Computed values

Crystal  Space group  System  Method  Remark  Result  measured
monoclinic Sb2AsS2  C2/m, #12  -  HSE06 hybrid DFT  -  theoretical widest gap near the Fermi level 0.619 eV; theoretical gap between filled and empty levels 0.619 eV  -
trigonal CsHgAlF6  P312, #149  F_i (q = 0) center, cell size N_atoms = 27  HSE06 hybrid DFT  -  theoretical widest gap near the Fermi level 4.358 eV; theoretical gap between filled and empty levels 0.912 eV; net spin moment of the cell 1 μB; largest spin moment on one atom 0.485 μB  -
sinoite (disilicon dinitride oxide)  -  Mn_Si center, substitution level 1/16  r2SCAN meta-GGA  doubtful  theoretical widest gap near the Fermi level 1.741 eV  -
β-bismuth orthotantalate  -  C_O center (site 2 of 8), 6.25% C substitution  DD-RSH-CAM  -  theoretical widest gap near the Fermi level 2.568 eV; theoretical gap between filled and empty levels 2.568 eV; net spin moment of the cell 2 μB; largest spin moment on one atom 1.169 μB  undoped BiTaO4 (P-1): band gap = 2.77 eV (powder, UV-visible diffuse reflectance)
tetragonal zinc aluminum telluride  P-42m, #111  In_Al center, substitution level 1/8  HSE06 hybrid DFT  -  theoretical widest gap near the Fermi level 2.046 eV; theoretical gap between filled and empty levels 2.046 eV  -
trigonal BaHfAs2O8  P-3, #147  -  HSE06 hybrid DFT  -  theoretical widest gap near the Fermi level 6.029 eV; theoretical gap between filled and empty levels 6.029 eV  -
cubic Ti6Al2O  Fm-3m, #225  -  HSE06 hybrid DFT  -  theoretical widest gap near the Fermi level 0.304 eV; theoretical gap between filled and empty levels 0.304 eV  -
MgCdZn8Te10  P1  neutral Te vacancy (site 9 of 10), 40-atom cell  DFT (PBEsol)  -  theoretical widest gap near the Fermi level 1.180 eV; theoretical gap between filled and empty levels 1.180 eV  -